Calculated properties

Experiment gives Bi2Te3 (R-3m) a refractive index of 9.2 (single crystal, at 11000 nm, 118 K, infrared).
Task: estimate the r2SCAN, of the electrons alone, at long wavelengths result for rhombohedral Bi₂Te₃.
Answer: birefringence 0.997 and RI 4.923

Task: estimate the r2SCAN, of the electrons alone, at long wavelengths result for Pt₂TlS₃ (#164).
Answer: birefringence 0.389

Task: estimate the r2SCAN, of the electrons alone, at long wavelengths result for Tl₂S (#157).
Answer: birefringence 0.115 and RI 3.469

Task: estimate the r2SCAN, of the electrons alone, at long wavelengths result for TaO2I (Cm).
Answer: birefringence 0.247 and RI 2.429

Task: estimate the r2SCAN, of the electrons alone result for KRbSe₃ (#36).
Answer: birefringence 0.760 and RI 2.298

Q: What does r2SCAN, of the electrons alone, at long wavelengths give for NaSnCl3 (R3c)?
A: The birefringence is 0.020 and the RI is 1.814.

Q: What does r2SCAN, of the electrons alone, at long wavelengths give for NaBP₂O₇ (#13)?
A: The birefringence is 0.041 and the RI is 1.462.

Q: What does r2SCAN, of the electrons alone give for monoclinic BiCs₃Br₆?
A: The birefringence is 0.021 and the RI is 1.812.

Task: estimate the r2SCAN, of the electrons alone, at long wavelengths result for PbNaP (#186).
Answer: birefringence 0.577 and RI 3.215

Q: What does r2SCAN, of the electrons alone, at long wavelengths give for PbCsClF₂ (#107)?
A: The birefringence is 0.083 and the RI is 1.763.

Q: What does r2SCAN, of the electrons alone, at long wavelengths give for Tl₃SbS₃ (#160)?
A: The birefringence is 0.529 and the RI is 3.222.

Task: estimate the r2SCAN, of the electrons alone, at long wavelengths result for Sn₆ZrF₁₆ (#15).
Answer: birefringence 0.059 and RI 1.754